First-principles data

* CuCo (C2/m, #12), shear strain of +2.25% between the [001] and [010] directions: PBE magnetic moment 0.8 μB/atom
* PtSi (P4/nmm): optB88-vdW bulk modulus 160 GPa
* V2MnBa3O9 (P6_3/mmc, #194): PBE+U lattice constant a 5.817 Å, lattice constant c 14.14 Å
* TiLaAgO4 (I4mm, #107): GW (G0W0@PBEsol) calculated smallest direct gap 3.698 eV
* BiSb3Se3Te3 (R3m), at 4.5 GPa: vdW-DF-cx calculated band gap 0.0 eV
* Al2CuIr (P6_3mc, #186), uniaxial ε_[1-100] = +2.4%, ε⊥ = 0: SevenNet-0 (machine-learned potential) energy relative to the unstrained cell 4.880 meV/atom, uniaxial stress, positive in tension 4.403 GPa
* TiNb3O8 (Cmmm, #65): SevenNet-0 (machine-learned potential) shear modulus (Hill average) 69.55 GPa, Young's modulus (Hill average) 188.9 GPa, Poisson's ratio (Hill average) 0.358, longitudinal speed of sound in a polycrystal 7.711 km/s, transverse speed of sound in a polycrystal 3.627 km/s, elastic Debye temperature 532.4 K
* Ag4SiCO6 (C2, #5): HSE03 calculated smallest direct gap 2.055 eV
* MoNbO5 (Amm2, #38): PBE density of states within about 0.2 eV of the Fermi level 0.257 states/eV per atom, spin polarisation near the Fermi level 25.18 %
* Mo2WTaN4 (Pmm2, #25): r2SCAN volume 10 Å³/atom
* BiAlPd2Mn4 (Cm, #8): r2SCAN+rVV10 (remark: not the ground state) magnetic moment 2.0 μB/atom
* wurtzite AlN (P63mc), +1.6% uniaxial strain along [11-20]: PBEsol (remark: without LO-TO splitting) highest zone-center phonon 711 cm-1 [lab value: AlN (F-43m): highest zone-centre phonon 646 cm⁻¹ (film, infrared spectroscopic ellipsometry)]
* Ge11Si (P3m1): r2SCAN (remark: doubtful: it includes the strain energy of another functional's geometry) formation energy 0.0 eV/atom
* IrZrSi2 (Pmn2_1, #31): PET-MAD-S 1.6 (machine-learned potential) lowest optical phonon at the zone centre (negative if imaginary) 97.57 cm⁻¹
* ordered Ge0.75Si0.25 (Pmn2_1, #31): PBEsol (remark: doubtful: the gap is so narrow that the bands may be crossed or inverted) calculated band gap 0.1 eV
* TiS2 (titanium(IV) sulfide) (I-42d, #122): PBEsol (remark: doubtful) hole mass (harmonic mean over directions) 2.929 m_e
* ZrTi3N4 (C2/m): GFN1-xTB (tight binding) volume 9 Å³/atom
* InFeO3 (R3c), spins alternating (0001) planes: PBE calculated band gap 0.6 eV
* ordered NiGe0.5Si0.5 (P4/mmm, #123): MACE-MPA-0 (machine-learned potential) formation energy -0.2 eV/atom
* alpha-stannous oxide (P4/nmm, #129): PBEsol+D3(BJ) (remark: without LO-TO splitting) highest zone-center phonon 478 cm-1
* CuNiIr (Fmm2, #42): PET-OMat-S (machine-learned potential) volume 13 Å³/atom
* Cu2CdGeSe4 (copper cadmium germanium selenide) (I-42m, #121): SevenNet-l3i5+D3(BJ) (machine-learned potential) volume 23 Å³/atom
* Al4AgAu (Cccm, #66): PBEsol volume 17 Å³/atom
* ordered W0.5Mo0.5Co3 (P-6m2, #187): SevenNet-0 (machine-learned potential) formation energy -0.1 eV/atom
* Zn6Cd2S5Se3 (P3m1, #156), (11-20) biaxial strain, ε = +1%: PBEsol calculated band gap 0.6 eV
* AgMo (Cmmm, #65): MACE-MPA-0 (machine-learned potential) (remark: without LO-TO splitting) highest zone-center phonon 173 cm-1
* TiHfSe2Te2 (P2/m, #10): MACE-MPA-0 (machine-learned potential) bulk modulus 11 GPa
* AlFe2V (Fm-3m, #225): r2SCAN calculated band gap 0.2 eV
* PdPtCo2O4 (C2/m), +1% uniaxial strain along [001]: PBE lattice constant a 12.01 Å, lattice constant b 2.850 Å, lattice constant c 4.994 Å, density 9.481 g/cm³, mean distance to the nearest neighbour 1.936 Å, shortest distance from Pt to its first shell of neighbours 2.003 Å
* Al4Ba (I4/mmm, #139): r2SCAN density of states within about 0.2 eV of the Fermi level 0.255 states/eV per atom
* monoclinic KO3Cl: PBEsol (remark: without LO-TO splitting) highest zone-center phonon 936 cm-1 [lab value: highest zone-centre phonon 982 cm⁻¹ (Raman)]
* CuAu-ordered Ga0.5Al0.5As, (001) biaxial strain, ε = +2%: LDA volume 23 Å³/atom